hcp Ti | DFT (PBEsol) | bulk modulus: 119 GPa; vs measured: bulk modulus = 108.4 GPa (α)
ScCu2In (Fm-3m), on the lattice of TiCu2In | PET-OMAD-S (machine-learned potential) | bulk modulus: 143 GPa
ordered CsI<sub>0.5</sub>Br<sub>0.5</sub> (P4/mmm) | DFT (PBEsol) | bulk modulus: 14 GPa
Al<sub>3</sub>NP<sub>2</sub> (P3m1) | PBEsol+D3(BJ) | bulk modulus: 104 GPa
Ca<sub>3</sub>NSb (Pm-3m), +1.6% uniaxial strain along [001] | DFT (PBEsol) | bulk modulus: 60 GPa
ZrP (Fm-3m) | PET-OMAD-S (machine-learned potential) | bulk modulus: 139 GPa
ZrScNi<sub>4</sub>Si<sub>4</sub> (Cmmm) | PET-OMAD-S (machine-learned potential) | bulk modulus: 159 GPa
La<sub>2</sub>O<sub>2</sub>Se (P-3m1) | DFT (PBEsol) | bulk modulus: 101 GPa
ordered CuBr<sub>0.75</sub>Cl<sub>0.25</sub> (P-43m) | GFN1-xTB (tight binding) | bulk modulus: 53 GPa
ε-TiH<sub>2</sub> | DFT (PBEsol) | bulk modulus: 151 GPa; vs measured: bulk modulus = 146 GPa (powder, synchrotron X-ray diffraction in a diamond anvil cell to 34 GPa)
AlNbC (R3m) | DFT (PBEsol) | bulk modulus: 191 GPa
rhombohedral LaOF (R-3m) | DFT (PBEsol) | bulk modulus: 120 GPa
SrPbMo2O8 (I-4) | PET-OMAD-S (machine-learned potential) | bulk modulus: 69 GPa
HfPd<sub>2</sub>Al (Fm-3m), on the lattice of HfCu2Al | PET-OMAD-S (machine-learned potential) | bulk modulus: 252 GPa
marcasite FeS<sub>2</sub> (Pnnm) | DFT (PBEsol) | bulk modulus: 174 GPa; vs measured: bulk modulus = 146.5 GPa (powder, high-pressure X-ray diffraction)
L12 NaPb<sub>3</sub> | DFT (PBEsol) | bulk modulus: 39 GPa
CuMgPdSn (F-43m) | DFT-LDA | bulk modulus: 121 GPa
zinc blende BeS (F-43m), +1.5% uniaxial strain along [111] | DFT (PBEsol) | bulk modulus: 94 GPa; vs measured: unstrained BeS (F-43m): bulk modulus = 105 GPa
CaPd2Ge2 (I4/mmm) | DFT (PBEsol) | bulk modulus: 99 GPa
HgGaO<sub>2</sub> (P6<sub>3</sub>/mmc) | DFT (PBEsol) | bulk modulus: 130 GPa
δ-HAlO<sub>2</sub> (Pmn2<sub>1</sub>), +1.5% biaxial strain in the (001) plane | DFT (PBEsol) | bulk modulus: 161 GPa; vs measured: unstrained HAlO2 (Pmn21): bulk modulus = 162.9 GPa (single crystal, Brillouin scattering)
half-Heusler MgNiSb (F-43m) | DFT (PBEsol) | bulk modulus: 93 GPa
LiF, at 20 GPa | PET-OMAD-S (machine-learned potential) | bulk modulus: 143 GPa; vs measured: LiF (Fm-3m) at ambient pressure: bulk modulus = 70 GPa (300 K)
CoCuAl<sub>3</sub> (P3m1) | DFT (PBEsol) | bulk modulus: 134 GPa
ordered In<sub>0.25</sub>Sc<sub>0.25</sub>Al<sub>0.5</sub>N (R-3m) | PET-MAD-S 1.6 (machine-learned potential) | bulk modulus: 226 GPa
Mo<sub>3</sub>Ti (Pm-3n) | PET-OMat-S (machine-learned potential) | bulk modulus: 204 GPa
2H-SnS<sub>2</sub> (P-3m1), -3% biaxial strain in the (0001) plane | PBE+D3(BJ) | bulk modulus: 42 GPa; vs measured: unstrained SnS2 (P-3m1): bulk modulus = 27.9 GPa
NaHF<sub>2</sub> (R-3m) | DFT (PBEsol) | bulk modulus: 35 GPa
rock-salt ScP (Fm-3m) | PET-OMAD-S (machine-learned potential) | bulk modulus: 99 GPa
ordered AlP<sub>0.5</sub>As<sub>0.5</sub> (I-42d) | PET-OMAD-S (machine-learned potential) | bulk modulus: 76 GPa
ZnSe (Cmc21) | PET-OMAD-S (machine-learned potential) | bulk modulus: 64 GPa; vs measured: ZnSe (F-43m): bulk modulus = 61.8 GPa
β-AgI | DFT (PBEsol) | bulk modulus: 34 GPa; vs measured: bulk modulus = 24 GPa (β)